Computed values

Crystal  Symmetry  System  Functional  Result  measured
4H-SiC  P6_3mc  at a (0001) biaxial strain of +1%  GGA-PBEsol  lattice constant a 3.110 Å; lattice constant c 10.08 Å  unstrained SiC (4H, P63mc): a = 3.081, c = 10.085 Å
Al3GaN4  Pm-3m  Sn substituting for Ga, 1 in 4  GGA-PBEsol  lattice constant a 4.150 Å; mean distance from the doped site to its 6 nearest neighbours 2.136 Å; change in volume per atom 4.112 %  -
Pd5InAs  P4/mmm  -  GGA-PBE  lattice constant a 4.050 Å; lattice constant c 7.087 Å  a = 3.986, c = 6.981 Å (powder XRD)
ordered Hf0.5Zr0.5O2  Cmmm  -  r²SCAN  lattice constant a 6.842 Å; lattice constant b 6.858 Å; lattice constant c 3.232 Å  -
Te5Se7  P1  -  GGA-PBEsol  lattice constant a 5.512 Å; lattice constant b 8.231 Å; lattice constant c 8.320 Å  -
K2TaNbO6  Pmm2  Hf substitutional on Ta, 1 of 4 replaced  GGA-PBE  lattice constant a 4.037 Å; lattice constant b 8.069 Å; lattice constant c 4.105 Å; mean distance from the doped site to its 6 nearest neighbours 2.092 Å; change in volume per atom 1.129 %  -
Sn3Se2S4  -  Al substituting for Sn (site 1 of 2) in a sheet, 1 in 12  GGA-PBE  lattice constant a 6.429 Å; lattice constant b 11.23 Å; height between the outermost atoms 3.294 Å; mean distance from the doped site to its 6 nearest neighbours 2.522 Å; change in area per atom -1.542 %  -
stishovite (SiO2)  P42/mnm  -  GGA-PBEsol  lattice constant a 4.210 Å; lattice constant c 2.693 Å; density 4.181 g/cm³; mean distance to the nearest neighbour 1.774 Å; shortest distance between two atoms 1.774 Å  a = 4.18, c = 2.66 Å (stishovite, 298 K), density 4.29 g/cm³ (stishovite, from X-ray cell)
Ti2C  R-3m  -  GGA-PBE  lattice constant a 3.084 Å; lattice constant c 14.46 Å; density 4.506 g/cm³; mean distance to the nearest neighbour 2.115 Å; shortest distance between two atoms 2.115 Å  -
Ge-I  -  substitutional C, 1 of 32 replaced  GGA-PBE  lattice constant a 5.693 Å; mean distance from the doped site to its 4 nearest neighbours 2.112 Å; change in volume per atom -3.830 %  -
ZrSnS4  -  sheet  GGA-PBE  lattice constant a 3.682 Å; lattice constant b 6.488 Å; mean distance to the nearest neighbour 2.574 Å; height between the outermost atoms 2.932 Å; mean distance from Zr to its 6 nearest neighbours 2.593 Å  -
Hf2ZrC3  P2/m  -  GGA-PBEsol  lattice constant a 5.674 Å; lattice constant b 3.276 Å; lattice constant c 8.026 Å; β of the conventional cell 90.02 °  -
CoCuSi2  Pmc2_1  -  GGA-PBEsol  lattice constant a 3.326 Å; lattice constant b 5.646 Å; lattice constant c 5.179 Å; density 6.100 g/cm³; mean distance to the nearest neighbour 2.276 Å; shortest distance between two atoms 2.240 Å  -
δ-TiN  -  -  r²SCAN  lattice constant a 4.240 Å  a = 4.24 Å
GaN  Cmc21  Sn substituting for Ga, under -1.2% of biaxial strain in the (11-20) plane, 1 in 16  GGA-PBEsol  lattice constant a 3.262 Å; lattice constant b 5.444 Å; lattice constant c 5.121 Å; mean distance from the doped site to its 4 nearest neighbours 2.080 Å; change in volume per atom 1.696 %  -
ordered Hf0.5Ti0.5N  C2  -  GGA-PBEsol  lattice constant a 5.356 Å; lattice constant b 9.277 Å; lattice constant c 5.351 Å; β of the conventional cell 109.4 °  -
NiCu  P-6m2  Co substituting for Cu, 12.5% Co  GGA-PBEsol  lattice constant a 2.471 Å; lattice constant c 4.073 Å; mean distance from the doped site to its 12 nearest neighbours 2.467 Å; change in volume per atom -0.247 %  -
ordered W0.5Mo0.5Se2  P-3m1  Nb substitutional on W, 16.7% Nb substitution  PBE+D3(BJ)  lattice constant a 3.292 Å; lattice constant c 25.30 Å; mean distance from the doped site to its 6 nearest neighbours 2.565 Å; change in volume per atom 0.247 %  -
Nb2VN3  P-6m2  -  r²SCAN  lattice constant a 2.893 Å; lattice constant c 16.79 Å  -
WSSe  Imm2  -  PBE+D3(BJ)  lattice constant a 3.217 Å; lattice constant b 25.04 Å; lattice constant c 5.560 Å; density 8.745 g/cm³; mean distance to the nearest neighbour 2.447 Å; mean spacing of the layers 6.261 Å  -
MgHf2O5  Cmcm  -  GGA-PBE  lattice constant a 3.970 Å; lattice constant b 10.35 Å; lattice constant c 10.47 Å; density 7.126 g/cm³; mean distance to the nearest neighbour 2.023 Å; shortest distance between two atoms 1.979 Å  -
La2MnCoSn2  P-4m2  -  GGA-PBE  lattice constant a 4.610 Å; lattice constant c 7.102 Å; density 6.922 g/cm³; mean distance to the nearest neighbour 2.864 Å; mean distance from Co to its 4 nearest neighbours 2.727 Å  -
Ni4SiGe3  Pm  -  GGA-PBEsol  lattice constant a 5.283 Å; lattice constant b 3.394 Å; lattice constant c 5.705 Å  -
HfMoSi  Pnma  -  GGA-PBEsol  lattice constant a 6.909 Å; lattice constant b 3.461 Å; lattice constant c 8.140 Å; density 10.32 g/cm³; mean distance to the nearest neighbour 2.569 Å; shortest distance between two atoms 2.497 Å  -